DFT results

Crystal, Space group, Case, Theory, Remark, Result, experiment
fluorite calcium fluoride, -, Ru at an interstitial site, G₀W₀@r²SCAN + r²SCAN relaxation energies, a lower state may be missing; less sure for a partly filled d or f shell; a charge may not be stable; an unsure finite-size correction; the host's gap may be too narrow; not converged with the cell's size; not checked against measurements, (3-/4-) level relative to the valence band maximum 11.05 eV, -
the gas-phase reaction Ni(tmeda)Cl2 → Ni(CH3N(CH2)CH2CH2N(CH3)CH3)Cl + HCl, -, tmeda: tetramethylethylenediamine, transition-state theory on r²SCAN-D4//PBE0-D3(BJ) with Lindemann falloff, "the same calculation in ωB97M-V missed its lab check on main-group rates; the saddle lies below the separated products; a ground state's spin is unsure; a bond opens before this saddle, over an unknown barrier", "log₁₀ kub (s⁻¹), upper bound at T = 300 °C and p(N2) = 100 Pa -4.2", -
4H-silicon carbide, -, "Mo incorporated on the Si sublattice, at the k site of Si, total magnetic moment 2 μ_B for q = 0 and 3 μ_B for q = -1", HISS, the spin is unsure; such values missed their lab check, "vertical photoionization energy for electron emission from charge state -1 0.63 eV; Eem^vert (h⁺ capture, initial q = -1) 3.05 eV", -
second intermediate in the aqueous cleavage of the Si-O bond of Si(OH)3-OAs(OH)2 (a cluster model of arsenic-doped oxide) by H3PO4, -, "3 further explicit waters, etchant at 1 mol/L, associative path; at this point: adduct", ωB97M-V/SMD//B3LYP-D4, -, Wiberg bond order (WBO) of the silicon–oxygen bond to the leaving group 0.37; partial charge on the central Si from IAO population analysis 1.88 e; intrinsic atomic orbital (IAO) charge of the departing oxygen -0.77 e, -
H_i in a-In-Sn-Zn-O (In:Sn:Zn = 3:1:2), -, independent structural model 1 with 145 atoms, r²SCAN + transition-state theory, "a learned potential made the glass; the activation energy is too high, to judge by measurements", "activation energy of the defect's diffusivity at charge +1, 100 to 400 °C 1.10 eV; Arrhenius pre-exponential of the diffusivity as log10(D0 in cm²/s), q = +1, T = 100–400 °C -2.7", -
methylated amorphous SiO2 with 2.8 Si-CH3/nm² and 1.4 OH/nm² (model of SiOCH), -, "MoCl5 adsorbed on a full inhibitor layer of (dimethylamino)trimethylsilane (bound by SiMe3(NMe2) + H* → SiC3H9* + C2H7N; 0.7 per nm²), in-plane cell area 1.45 nm², pressure of the gas 10 Pa", transition-state theory on optB88-vdW//r²SCAN+rVV10, not checked against measurements; one patch of a glass that a learned potential made; the slab may have a lower form; with estimated vibrations, "log10(θ) at adsorption-desorption equilibrium for the intact molecule, 400 °C, reactions ignored -8.0", -
polar o-ZrO2 with 6.25% of the cations replaced by Ti, -, "epitaxially strained to the (111) plane of the polar phase at -2% biaxial strain, in its own lowest-energy orientation, single Zr30Ti2O64 SQS", DFT-PBEsol, not checked against measurements, ΔE relative to the polar Pca2_1 film -0.4 meV per formula unit, -
bare Ir(111) slab, -, "reaction HfCl4 → HfCl3* + Cl*, lateral cell area: 1.02 nm²", r²SCAN+rVV10, not checked against measurements, adsorbed-product state energy with respect to the isolated reactants -1.88 eV, -
hexagonal NbN (niobium mononitride), P-6m2, "W diffusing by the vacancy mechanism, occupying the Nb lattice site, associated with a missing Nb atom", PBEsol on r²SCAN geometries, not checked against measurements; activation energies built on it missed their lab check, "migration energy along [001] 3.30 eV; Em (3D), upper bound 4.03 eV; highest transition-state energy among the impurity hops, referenced to the ground-state impurity–vacancy complex 2.03 eV", -
alpha-stannous oxide, -, Li incorporated on the Sn sublattice, HSE06 + a hydrogenic model with r²SCAN's band mass, an unsure finite-size correction; this method missed its lab check, (0/-) level relative to the valence band maximum 0.11 eV; (0/-) level's depth below the conduction band minimum 0.23 eV, -
NiSi, Pmmn, with the a axis shorter than b, RPBE, -, lattice parameter along the a axis 3.0454 Å; unit-cell edge length b 3.3078 Å; c 4.7445 Å, "a = 3.027 Å (powder XRD, on the paper's own axes)"
amorphous In-Zn mixed oxide with a molar In-to-Zn ratio of 1:3, -, "Zn atom (bonded to 4 O; 2.47 Å from the defect) at interstitial H (charge -1; as H on metal; nearest metals Zn at 1.7 Å, Zn at 1.7 Å, Zn at 2.5 Å, Zn at 2.7 Å and Zn at 2.8 Å)", DFT-r2SCAN, "not checked against measurements; a learned potential made the glass; usually not the lowest form at this charge; without the cell's charged background, about 0.2 eV higher per unit of positive charge; with the core hole its sign may differ", "Zn 1s binding energy shift without final-state effects, relative to the Zn average in the defect-free film -0.09 eV; initial-state Zn 1s core-level binding energy shift relative to the same atom in the defect-free structure -0.16 eV", -
amorphous 5:1:3 indium-gallium-zinc oxide, -, "O atom (bonded to 3 In and 1 Zn; 2.88 Å from the defect) at interstitial H (charge +1; as a hydroxyl; nearest metals In at 2.5 Å, In at 2.6 Å, In at 2.7 Å, In at 2.7 Å and In at 3.0 Å)", LAK on r²SCAN geometries, such values missed their lab check; a learned potential made the glass, ¹⁷O quadrupolar coupling constant C_Q -2.38 MHz, -
bare Co(0001) slab, -, "reaction Ru(tmm)(CO)3 → Ru(tmm)(CO)2* + CO* (Ru(tmm)(CO)3 = tricarbonyl(trimethylenemethane)ruthenium) at a full inhibitor layer of 3-hexyne (bound by hexyne → C6H9* + ½ H2; 3.4 per nm²), lateral cell area: 1.47 nm²", r²SCAN+rVV10, -, transition-state Bader charge of the reacting Co atom 0.01 e; transition-state Bader charge of the reacting Ru atom 0.85 e; transition-state Bader charge of the reacting C atom 1.12 e, -
the gas-phase dissociation Ir(hfac)(CO)2 → Ir(CO)2 + hfac, -, hfac: hexafluoroacetylacetonato, B2GP-PLYP-D3(BJ)//ωB97X-D3(BJ), not checked against measurements, "bond strength (BDE, 0 K) 4.99 eV", -
an isolated pair of neutral F and Al atoms, -, "lowest electronic state found, relative to the separate atoms", scalar-relativistic LDA, not checked against measurements, pair interaction energy at an interatomic distance of 0.1 Å 8843.1 eV; pair interaction energy at an interatomic distance of 0.125 Å 6206.5 eV; pair interaction energy at an interatomic distance of 0.15 Å 4587.5 eV; pair interaction energy at an interatomic distance of 0.2 Å 2766.7 eV; pair interaction energy at an interatomic distance of 0.25 Å 1782.1 eV; pair interaction energy at an interatomic distance of 0.3 Å 1185.0 eV, -